## zirconium nitride (ZrN) (space group P6_3/mmc, #194), hafnium on the zirconium site, 5.56% Hf doping
r2SCAN results
D(E) averaged from about 0.4 eV below to about 0.4 eV above EF: 0.257 states/eV per atom

## Si4GeC3 (space group P-43m, #215), neutral antisite silicon on the carbon sublattice, 32 atoms per supercell
RPBE results
remark: doubtful
D(E) averaged from about 0.4 eV below to about 0.4 eV above EF: 0.101 states/eV per atom

## Nb2AsP (space group Pc), (010) surface, 14.5 Å film
SevenNet-0 (machine-learned potential) results
surface energy: 1.4 J/m²

## sodium yttrium sulfide (NaYS2) (space group R-3m, #166), (11-20)-oriented surface, d_slab = 3.9 Å
rSCAN results
remark: doubtful: it includes the strain energy of another functional's geometry
surface energy: 0.8 J/m²

## LuRbOS(11-20) surface (space group R3m, #160), d_slab = 7.4 Å
r2SCAN results
VBM depth below vacuum: 4.4 eV

## 1T-tin disulfide, 2D sheet, 2-layer stack
r2SCAN+rVV10 results
VBM depth below vacuum: 7.1 eV
experimental value: SnS2 (P-3m1): ionisation energy = 6.44 eV (single crystal, 300 K, slight surface contamination, possible band bending, XPS)

## NiFeB (space group Ima2, #46)
r2SCAN results
net magnetization: 0.9 Bohr magnetons per atom

## Heusler Ni2MnSn (space group Fm-3m), (110) surface, 8.4 Å film
LDA results
net magnetization: 1.0 Bohr magnetons per atom

## Al3In3P3Sb2As (space group Pmm2, #25)
r2SCAN results
arithmetic mean of the Voigt and Reuss shear moduli: 34.51 GPa
VRH-averaged elastic modulus E: 87.66 GPa
highest phonon frequency at q = 0 for the cell used in the calculation: 404.3 cm⁻¹
enthalpy of mixing ΔH_mix from the Pmm2 end members InAlPAs and InAlPSb: 11.89 meV atom⁻¹
isotropic Poisson ratio (VRH): 0.270
HV (empirical estimate): 5.212 GPa

## orthorhombic tridymite (silica) (space group C222_1, #20), (110)-oriented surface, d_slab = 4.4 Å
PBE results
average nearest-neighbor distance ⟨dNN⟩: 1.639 angstrom
film thickness measured between the outermost atomic centers: 2.290 angstrom
minimum distance between any two atoms: 1.617 angstrom

## CoRh (space group P-6m2, #187)
LDA results
D(E) averaged from about 0.4 eV below to about 0.4 eV above EF: 1.388 states/eV per atom
spin polarisation in the vicinity of the Fermi level: 1.72 %
largest atomic spin magnetic moment: 1.655 Bohr magnetons

## AlNbTiC(11-20) surface (space group P-6m2, #187), d_slab = 6.1 Å
PBEsol results
surface energy: 2.8 J/m²

## Te5Se3 (space group Pm-3m, #221)
PBEsol results
mass density: 6.583 g/cc
average nearest-neighbor distance ⟨dNN⟩: 3.022 angstrom
cell length a: 6.043 angstrom
average bond length from Te to its 6 closest atoms: 3.022 angstrom
average bond length from Se to its 6 closest atoms: 3.022 angstrom

## ordered Al0.5Ga0.5Te, 2D sheet
SCAN results
E_vac − E_CBM: 3.6 eV

## ordered Hf0.75Zr0.25N (space group Pmmm, #47)
PBEsol results
bulk elastic modulus: 286 GPa

## GaAl2In2Sb5 (space group Cm)
r2SCAN results
ΔEf: -0.2 eV per atom

## ordered Ge0.125Sn0.875 (space group P-43m, #215), neutral vacancy on the tin sublattice (next to 1 Ge and 3 Sn), 32 atoms per supercell
RPBE results
D(E) averaged from about 0.4 eV below to about 0.4 eV above EF: 0.339 states/eV per atom

## Cd2Ba3Sb4(010) surface (space group C2/m, #12), d_slab = 9.9 Å
PET-OMat-S (machine-learned potential) results
surface energy: 0.5 J/m²

## Ge2BiSb3Se8 (space group Cm)
PW91 results
remark: doubtful: the gap is so narrow that the bands may be crossed or inverted
calculated energy gap: 0.1 eV

## copper manganese tin sulfide (Cu2MnSnS4) (space group Fmm2, #42)
LDA results
net magnetization: 0.6 Bohr magnetons per atom
experimental value: Cu2MnSnS4 (I-42m): saturation moment per atom = 0.5875 μB (in a saturating field, 1.4 K, vibrating-sample magnetometry)

## VNb3(100) surface (space group Pmma, #51), d_slab = 9.6 Å
PBEsol results
WF: 3.7 eV

## Sn3S2TeSe3, 2D sheet
PBE+D3 results
remark: doubtful: it includes the strain energy of another functional's geometry
alloy formation energy referenced to the corresponding Sn3S2Se4 and Sn3S2Te4 sheets: 6.409 meV atom⁻¹

## NaAs(100) surface (space group P2_12_12_1, #19), d_slab = 5.9 Å
PBEsol results
surface energy: 0.5 J/m²

## Zr2HfSe6 (space group R-3, #148), 2D sheet, 2-layer stack
PBE+D3(BJ) results
electron effective mass m*: 0.34 m₀